Simulation summary

MgTiPtIr (space group F-43m) by DFT-r2SCAN => mean atomic volume 15.1 Å^3/atom
SrCa2LaNi (space group P4/mmm), -0.75% biaxial strain in the (100) plane by SevenNet-l3i5 (machine-learned potential) => mean atomic volume 36.2 Å^3/atom
MgTaN2 (space group R-3m) by AM05 => mean atomic volume 10.3 Å^3/atom
BaRaCaSO6 (space group F-43m) by PET-MAD-S 1.6 (machine-learned potential) => mean atomic volume 13.1 Å^3/atom
NiCuAl (space group Cmcm), +1.2% biaxial strain in the (010) plane by DFT-r2SCAN => mean atomic volume 11.8 Å^3/atom
Rb2CrF5 (space group P4/mmm) by PET-OMat-S+D3(BJ) (machine-learned potential) => mean atomic volume 19.4 Å^3/atom [measured: Rb2CrF5 (Pnma): volume 16.11 Å³/atom (diffraction)]
In3BN2P2 (space group Pm) by DFT-PBEsol => mean atomic volume 16.6 Å^3/atom
Sb2S2Se (space group R-3m), P = 3 GPa by HSE06+D3 => mean atomic volume 23.4 Å^3/atom
Ag4Cl3Br (space group I-42m), ε_[001] = -1.5%, uniaxial by DFT-PBEsol => mean atomic volume 26.3 Å^3/atom
SrCr2C2 (space group I4/mmm), +1% biaxial strain in the (001) plane by vdW-DF-cx => mean atomic volume 13.9 Å^3/atom
TiIr2Ga (space group Fm-3m) by rev-vdW-DF2 => mean atomic volume 14.5 Å^3/atom
VNb4 (space group C2/m) by DFT-r2SCAN => mean atomic volume 17.1 Å^3/atom
Ti3NbCN3 (space group P4/mmm) by r2SCAN+SOC => mean atomic volume 10.0 Å^3/atom
Ag2CdGeS4 (space group I-4), +0.75% biaxial strain in the (001) plane by DFT-r2SCAN => mean atomic volume 23.1 Å^3/atom
Sc2Si (space group P-62m) by OFR2 => mean atomic volume 19.9 Å^3/atom
InGaP2 (space group Cmmm), P = 6 GPa by DFT-r2SCAN => mean atomic volume 22.5 Å^3/atom